| Formula | Symmetry | Case | Functional | Remark | Result | experiment |
|---|---|---|---|---|---|---|
| molybdenum zinc carbide Mo₂ZnC | R3m | - | PBEsol | - | mean density of states in a window of roughly ±0.2 eV centred on EF 0.570 states/eV per atom; Fermi-surface average of vF 4.021 10⁵ m/s | - |
| ytterbium bismuth oxide Yb₄Bi₂O | I4/mmm | - | PBEsol | - | bulk modulus K 56 GPa | - |
| strontium zinc oxide SrZnO₂ | R3̄m | (101̄0)-plane biaxial strain: +2%, cell clamped out of plane | vdW-DF2 | - | harmonic average of the effective mass of holes over crystal directions 1.504 m₀; elastic strain energy 8.310 meV per atom; average in-plane stress (tensile positive) 3.173 GPa | - |
| Mn-Ni compound MnNi₁₀ | C2/m | - | r2SCAN | - | magnetic moment per atom 0.9 Bohr magnetons per atom | - |
| Cu2 S3 Se3 V2 | Pm | uniaxially strained by +1.5% along [001] | r2SCAN+D3(BJ) | - | mean density of states in a window of roughly ±0.2 eV centred on EF 0.543 states/eV per atom; elastic strain energy 0.806 meV per atom; axial stress under uniaxial loading (tensile positive) 1.073 GPa | - |
| Ba2 Mg1 O6 Se1 | Fm3̄m | - | PBEsol | doubtful | average ε∞ 4.582; long-wavelength index of refraction (isotropic average) 2.141 | - |
| nickel tungsten phosphide NiWP₂ | P6₃/mmc | - | PET-OMat-S (machine-learned potential) | - | ΔHf -0.4 eV/atom | - |
| GaAlP2 | P3m1 | +2% biaxial strain in the (0001) plane, other dimensions held | PBEsol | - | electron effective mass m* 0.14 m₀ | - |
| Be1 Cl6 Ge1 K1 Na1 | R3 | - | r2SCAN | - | electron effective mass m* 1.53 m₀ | - |
| Ba-Mg-Ag-Au compound BaMgAg₂Au₃ | C2 | - | MACE-MPA-0 (machine-learned potential) | - | minimum optical phonon frequency ω_min at the Γ point (imaginary modes negative) 39.53 cm⁻¹ | - |
| Ge1 O6 Ta1 Y1 | P312 | (0001) in-plane biaxial strain of -1% | HSE06 | - | electron effective mass m* 0.68 m₀ | - |
| C₈H₇PO₂ | P2₁ | - | r2SCAN-L | - | calculated direct band gap 2.640 eV | - |
| Ba-Pt-Pd compound Ba₄PtPd | C2/m | - | PBEsol | - | mean atomic volume 43 Å³/atom | - |
| barium silver gold antimonide Ba₂AgAu₄Sb₃ | P4̄m2 | uniaxially strained by +1.5% along [110] | MACE-MPA-0 (machine-learned potential) | - | elastic strain energy 0.483 meV per atom; axial stress under uniaxial loading (tensile positive) 0.388 GPa | - |
| Co2 O4 Pd1 Si1 | Fmm2 | (001) in-plane biaxial strain of +3% | r2SCAN | doubtful | cell parameter along the b axis 6.837 Å; εzz (z normal to the (001) plane) -4.543 % | - |
| Sr-Ru-Ga compound SrRu₂Ga₅ | Immm | - | HISS | - | mean atomic volume 18 Å³/atom | - |
| Pb4Se3Te | Pmmm | - | PBEsol | - | energy per atom referenced to the Imm2 atomic arrangement -4.403 meV per atom | - |
| barium strontium oxide BaSr₃O₄ | Cmmm | - | HSE12 | doubtful | electron effective mass m* 0.51 m₀ | - |
| C₃H₉ClSi | P2₁/m | at a pressure of 1 GPa | PET-OMat-S+D3(BJ) (machine-learned potential) | - | mean atomic volume 10 Å³/atom | C3H9ClSi (P21/m) at ambient pressure: volume 11.72 Å³/atom (157 K, diffraction) |
| Cu2ZnGeTe4 | I-4 | - | MACE-MPA-0+D3(BJ) (machine-learned potential) | - | ΔHf -0.1 eV/atom | - |
| C1 N1 Ta1 Zr1 | R3̄m | - | PBEsol | - | mean atomic volume 11 Å³/atom | - |
| Cd4 Se1 Te4 Zn1 | I4̄m2 | - | vdW-DF2 | - | ΔHf -0.5 eV/atom | - |
| TiInF6 | R-3 | - | PBEsol | - | minimum optical phonon frequency ω_min at the Γ point (imaginary modes negative) 96.81 cm⁻¹ | - |
| Mn-W compound Mn₂W₅ | C2/m | - | PBEsol | - | mean atomic volume 14 Å³/atom | - |
| thulium manganese germanide TmMn₂Ge₂ | I4/mmm | (110) in-plane biaxial strain of -1.5% | PBEsol | - | lattice parameter a 3.868 Å; c 10.53 Å; crystal density 8.946 g/cc; average nearest-neighbor distance 2.496 Å; shortest center-to-vertex distance in the Mn coordination polyhedron 2.375 Å; distance from Mn to its farthest first-shell neighbor 2.375 Å | unstrained TmMn2Ge2 (I4/mmm): a = 3.954, c = 10.823 Å (polycrystal, 300 K, powder X-ray diffraction) |
| molybdenum copper sulfide MoCu₃S₄ | Imm2 | - | r2SCAN | - | magnetic moment per atom 0.1 Bohr magnetons per atom | - |
| SnTe | - | sheet | r2SCAN | - | E_vac − E_CBM 3.3 eV | - |
| Y-Au-Al compound Y₂Au₆Al | C2/m | - | LDA (VWN) | - | calculated energy gap 0.0 eV | - |
| lanthanum ruthenium germanide LaRuGe | P4/nmm | - | PBEsol | - | mean density of states in a window of roughly ±0.2 eV centred on EF 0.780 states/eV per atom | - |
| C1 Cr3 P1 | Cmcm | FM state | r2SCAN | doubtful: it relaxed to a cell whose proportions differ from the given one's by over 8% | mean density of states in a window of roughly ±0.4 eV centred on EF 0.706 states/eV per atom; spin polarization near the Fermi level 36.79 %; maximum atom-resolved spin moment 1.981 Bohr magnetons | - |
| gold chloride AuCl₃ | P2₁/c | at a pressure of 0.5 GPa | GW (G0W0@PBEsol) | - | calculated energy gap 2.7 eV | - |
| mercury fluoride HgF | I4/mmm | - | PET-OMat-S+D3(BJ) (machine-learned potential) | without LO-TO splitting | top zone-centre optical mode 327 cm⁻¹ | - |